According to MACE-MPA-0 (machine-learned potential), MgPd4Zn2Ga (P4/mmm) has a G_VRH of 33.56 GPa, an E_Hill of 91.44 GPa, a single-crystal elastic constant C11 of 165.7 GPa, a single-crystal elastic constant C12 of 70.40 GPa, a single-crystal elastic constant C13 of 105.3 GPa and a single-crystal elastic constant C33 of 111.6 GPa.
At the vdW-DF3-opt1 level, AuAlSiSe4 (I-4) shows a volume of 24 Å^3/atom.
According to rigid-ion Morse (force field), zinc(II) oxide (R3m, No. 160) has a volume of 12 Å^3/atom. Experiment gives ZnO (P63mc) a volume of 11.80 Å³/atom (diffraction).
At the PET-OMAD-S (machine-learned potential) level, BaGa₂Al₄ (Cmmm, No. 65) shows a volume of 21 Å^3/atom.
According to AM05+SOC, YCuInGa4 (P4/mmm) has an electronic density of states near the Fermi level (within about 0.2 eV) of 0.398 states/eV per atom.
According to r2SCAN+rVV10, Pd4Au4Ge (I4/mmm) has a formation enthalpy of -0.1 eV/atom.
At the PBEsol level, beta-gallium(III) oxide (C2/m, No. 12) (-4.5% (001) biaxial strain) (remark: without LO-TO splitting) shows a top zone-centre optical mode of 746 1/cm. In the lab, unstrained Ga2O3 (beta, monoclinic, C2/m) shows a highest zone-centre phonon of 767.3 cm⁻¹ (293 K, polarized micro-Raman).
According to r2SCAN, Ti₅Ir (Cmmm, No. 65) has a formation enthalpy of -0.4 eV/atom.
According to r2SCAN+D3(BJ)-ATM, K₄H₂O₂BrCl (Pm, No. 6) has an electron band mass of 0.45 mₑ.
At the PET-MAD-S 1.6 (machine-learned potential) level, In₃PSb₂ (I4̄m2, No. 119) (remark: without LO-TO splitting) shows a top zone-centre optical mode of 275 1/cm.
According to HSE06, ZnNiO₂ (Pmmm, No. 47) has a volume of 9 Å^3/atom.
According to r2SCAN, AgBiO2 (C2/m) has a volume of 18 Å^3/atom.
According to r2SCAN, YRhIn₂ (Cmcm, No. 63) (+1.6% biaxial strain in (100), no Poisson relaxation) has a mean nearest-neighbor separation of 2.812 angstrom, a shortest Y–neighbor distance in the first coordination shell of 2.932 angstrom and a longest Y bond length in the first coordination shell of 3.483 angstrom.
According to mBEEF, Cd₃Sc₃As₃SeS₂ (Cm, No. 8) has an electron band mass of 0.27 mₑ.
According to r2SCAN, HgTe (F-43m) (+1% biaxial strain in the (110) plane) has an E(ε) − E(0) of 1.350 meV/atom and a mean in-plane stress σ∥ (positive = tensile) of 0.627 GPa.
At the r2SCAN level, NbNi₂ (Cmcm, No. 63) (+1.6% biaxial strain in (001), no Poisson relaxation) (remark: without LO-TO splitting) shows a top zone-centre optical mode of 229 1/cm.